Q: What does DFT-LDA give for a (001)-oriented film of PdAu (about 12 Å thick ({111} on the underlying cubic axes))?
A: The electron work function is 5.8 eV.

Q: What does DFT (PBEsol) give for Ag₄Mg₂Ge₂Te₅S₃ [P1]?
A: The mean Te–neighbor distance (4 nearest neighbors) is 2.719 Å.

Task: estimate the PET-OMAD-S (machine-learned potential) result for ScVNO [R3m].
Answer: G_Hill 125.9 GPa, E_VRH 315.0 GPa, elastic stiffness constant C11 374.4 GPa, elastic stiffness constant C12 129.3 GPa, elastic stiffness constant C13 134.6 GPa and elastic stiffness constant C33 351.2 GPa

Task: estimate the optB86b-vdW result for a neutral native Mo interstitial (Moᵢ) in ordered W₀.₅Mo₀.₅S₂ [P3̄m1] (48-atom cell) (remark: doubtful: the moment doesn't fit the electron count, so bands are partly filled on this k-mesh).
Answer: net spin magnetization integrated over the cell 0.845 μ_B and maximum spin magnetic moment on a single atom 0.276 μ_B

Task: estimate the DFT-LDA result for a two-dimensional crystal of tetragonal BiOI (2 layers).
Answer: me* 0.18 m_0

Task: estimate the DFT-LDA result for Sc₂HfZrCo₄In₂ [Amm2].
Answer: computed E_gap 0.0 eV

Q: What does DFT-LDA give for Ga₃Al₃PSb₅ [P3m1]?
A: The computed occupied-unoccupied gap is 0.000 eV.

Task: estimate the HSE06@PBE result for the (112̄0) BiYO₃ surface [P3m1] (3.8 Å film).
Answer: computed lowest direct band-gap energy E_dir 4.888 eV
Experimentally, BiYO3 (defective fluorite-type cubic, Fm-3m) has a smallest direct gap of 3.6 eV (film, spectroscopic ellipsometry and optical transmission).

Q: What does DFT (PBE) give for the (100) surface of HfZrSe4 [I-4m2] (5.3 Å film) (remark: doubtful: it includes the strain energy of another functional's geometry)?
A: The γ_surf is 0.2 J m⁻².

Q: What does DFT (PBE) give for the (100) WGeSi surface [I4mm] (8.2 Å film)?
A: The computed E_gap is 0.0 eV.

Task: estimate the DFT (PBE) result for the (0001) Cs surface [P6₃/mmc] (13.2 Å film).
Answer: mean nearest-neighbour distance 5.455 Å, slab thickness d between the centres of the outermost atoms 8.827 Å and separation of the closest pair of atoms 5.455 Å

Task: estimate the rVV10 result for CdNiCl₄ [C2/m].
Answer: magnetic moment 0.3 μB per atom

Q: What does DFT-LDA give for WMo2CrN4 [P-3m1]?
A: The elastic stiffness constant C33 is 849.9 GPa, the elastic stiffness constant C44 is 244.2 GPa, the VRH Poisson's ratio is 0.252, the longitudinal sound velocity vl (polycrystalline) is 8.210 km s⁻¹, the vt (polycrystal) is 4.727 km s⁻¹ and the ΘD (elastic) is 743.4 K.

Q: What does DFT (PBE) give for ferroelectric NaNO₂?
A: The static k value is 5.
In experiments on it, the static permittivity is 8.

Q: What does DFT (PBE) give for Ga replacing Si (GaSi) (next to 3 Ge, 3 Mo, 2 Si and 2 W) in WMo₃Ge₄Si₄ [P4mm] (1 in 8)?
A: The substitutional energy is 0.5 eV.

Task: estimate the PET-OMAD-S (machine-learned potential) result for a neutral Ge vacancy (VGe) (next to 2 Pd, 4 Pt and 2 Si) in PtPdGeSi [Pm] (32-atom cell, from the pure elements).
Answer: E_f 1.3 eV

Task: estimate the PBE+D3(BJ) result for a neutral Nb vacancy (VNb) in NbWS₄ [P6̄m2] (24-atom cell, from the pure elements).
Answer: E_f 5.7 eV

Q: What does SCAN give for ZrSiC2 [R3m]?
A: The computed lowest direct band-gap energy E_dir is 1.291 eV.

Task: estimate the rSCAN result for a neutral Sn vacancy in cubic BaSnO3 [Pm-3m] (40-atom cell) (remark: doubtful: the moment doesn't fit the electron count, so bands are partly filled on this k-mesh).
Answer: net spin magnetization integrated over the cell 3.333 μ_B and maximum spin magnetic moment on a single atom 0.308 μ_B

Q: What does PBE0@PBE give for a sheet of MoWS2Te2 (remark: doubtful)?
A: The ionization energy is 6.3 eV.

Task: estimate the DFT (PBEsol) result for N replacing O (NO) (6-fold site) in BaCuO₂ [Cmcm] (6.25% N).
Answer: DOS within ~0.4 eV of EF 0.293 states/eV per atom

Task: estimate the DFT (PBE) result for Li on a lattice site (LiAg) in Ag [Fm3̄m] (6.25% Li).
Answer: length of lattice vector a 4.135 Å, average distance from the impurity site to the 12 nearest atoms 2.905 Å and ΔV_atom/V_atom -1.013 %

Task: estimate the HSEsol result for Sn2GeSi [R3m].
Answer: computed E_gap 0.5 eV

Task: estimate the DFT (PBEsol) result for the (100) Cd₃SeTe₂ surface [I4̄m2] (6.8 Å film).
Answer: ionization energy 5.3 eV

Task: estimate the DFT (PBEsol) result for alpha-Fe.
Answer: DOS within ~0.2 eV of EF 0.930 states/eV per atom, mean Fermi speed 4.080 10⁵ m/s, near-EF spin polarization 47.75 % and maximum spin magnetic moment on a single atom 2.192 μ_B
As measured, it has an ordered moment of 2.18 μB (for Fe, spin moment, 3d plus 4s, neutron diffraction).

Q: What does PET-OMAD-S (machine-learned potential) give for Y₂GeI₂ [R3̄m] (remark: doubtful: it includes the strain energy of another functional's geometry)?
A: The enthalpy of formation is -1.4 eV/atom.

Q: What does PBE+D3(BJ) give for Sb₈TeSe₄S₇ [Pm]?
A: The mean Se–neighbor distance (2 nearest neighbors) is 2.741 Å and the mean Te–neighbor distance (2 nearest neighbors) is 2.918 Å.

Task: estimate the r2SCAN meta-GGA result for the (11-20) surface of AlCu2InO4 [P-3m1] (7.8 Å film).
Answer: electron affinity 3.9 eV

Task: estimate the HSE06+D3(BJ) result for the (0001) SnO₂ surface [P3₁21] (10.4 Å film).
Answer: electron affinity 5.2 eV
Measurements on SnO2 (P42/mnm) find an electron affinity of 5 eV.

Q: What does DFT-LDA give for the (001) ZrSi₂ surface [Cmcm] (9.2 Å film)?
A: The electron work function is 4.5 eV.
As measured, ZrSi2 (Cmcm) has a work function of 3.95 eV.

Q: What does HSE06 hybrid DFT give for ScCu₂GaO₄ [P3̄m1]?
A: The computed largest energy gap near the Fermi level is 2.576 eV and the computed occupied-unoccupied gap is 2.576 eV.

Q: What does DFT (PBEsol) give for the (001) CoNi surface [Fd3̄m] (5.2 Å film)?
A: The mean nearest-neighbour distance is 2.413 Å, the slab thickness d between the centres of the outermost atoms is 3.381 Å and the separation of the closest pair of atoms is 2.407 Å.